Simulation summary

We ran r2SCAN+U+rVV10 on F2 O3 V2 (No. 12) (temperature: 300) (remark: without scattering by spins) and found that its phonon thermal conductivity κ_ph in the direction where it is highest, from the Boltzmann equation with r2SCAN+U at room temperature is 10.66 W/(m·K), its directionally averaged isotopically pure lattice thermal conductivity κ_lat at room temperature from the Boltzmann transport equation with r²SCAN+U is 5.48 W/(m·K), its κ_L along a at room temperature (BTE, r2SCAN+U) is 4.36 W/(m·K), its κ_lat,b (300 K, BTE, r²SCAN+U) is 10.66 W/(m·K) and its phonon thermal conductivity in the c direction at room temperature from the BTE with r2SCAN+U force constants is 3.11 W/(m·K). We ran r2SCAN, with HSE06's ε∞ on Li1 O2 (No. 66) and found that its wavenumber of the highest vibrational mode at the Brillouin zone center with TO–LO splitting is 1254 cm-1 and its 1/ε_∞ − 1/ε_0 is 0.279. When CsSr2I5 (Cmcm) (temperature: 300) is calculated with DFT-r2SCAN, the phonon thermal conductivity along the c axis at room temperature from r2SCAN Boltzmann transport calculations is 0.31 W/(m·K). We ran r2SCANh on Cd2 Hg6 O24 Ti7 Zr1 (No. 146) and found that its clamped-ion dielectric permittivity ε(∞) is 6.00, its lowest Γ-point optical vibrational wavenumber is -28 cm-1 and its wavenumber of the highest vibrational mode at the Brillouin zone center with TO–LO splitting is 838 cm-1. We ran r2SCAN+rVV10 on Ag7 Cu1 I8 (No. 216) (element: Ag) and found that its lowest phonon frequency ω_min across Γ (acoustic modes excluded) and the cell-doubling q-points in vdW-inclusive r2SCAN is 11 cm-1. When Cd1 Na2 Sn1 Te4 (No. 121) is calculated with HSE06+D3, the computed E_g is 1.5 eV. We ran DFT-r2SCAN on Cu2 S2 Si1 Te2 Zn1 (No. 5) and found that its enthalpy of formation is -0.4 eV atom⁻¹. We ran DFT-HSE06 on Al2 O6 Sr3 (No. 18) and found that its computed E_g is 5.3 eV. In experiments on Al2 O6 Sr3 (Pa-3), the band gap is 6.3 eV. When P1 Sb1 (No. 36) is calculated with r2SCAN+D4, the enthalpy of formation is 0.1 eV atom⁻¹. When Br9 Mg1 Rb3 Ti1 (No. 156) is calculated with r2SCAN with independent particles and HSE06's gap, at long wavelengths, the static birefringence Δn (IPA) is 0.017 and the zero-frequency IPA refractive index n(0) is 1.92. We ran DFT-r2SCAN on B2 Be2 O5 (No. 60) and found that its enthalpy of formation is -2.7 eV atom⁻¹. We ran DFT-r2SCAN on S4 Zn1 Zr6 (No. 63) and found that its magnetization M is 0.0 Bohr magnetons per atom. When Cs5 O1 Rb1 (No. 71) is calculated with r2SCAN+rVV10, the cell volume per atom is 74 Å^3/atom. When Ge1 Mo2 Tc1 (No. 131) is calculated with isotropic Eliashberg theory in r2SCAN, the isotropic Eliashberg T_c (r2SCAN) is 3.3 K. When Al10 Ga2 Mg1 Ni1 Sc1 (No. 99) is calculated with DFT-PBEsol, the cell volume per atom is 16 Å^3/atom. When stannite Cu2ZnGeSe4 is calculated with DFT-HSE06, the cell volume per atom is 22 Å^3/atom. Experimentally, it has a volume of 21.73 Å³/atom (diffraction).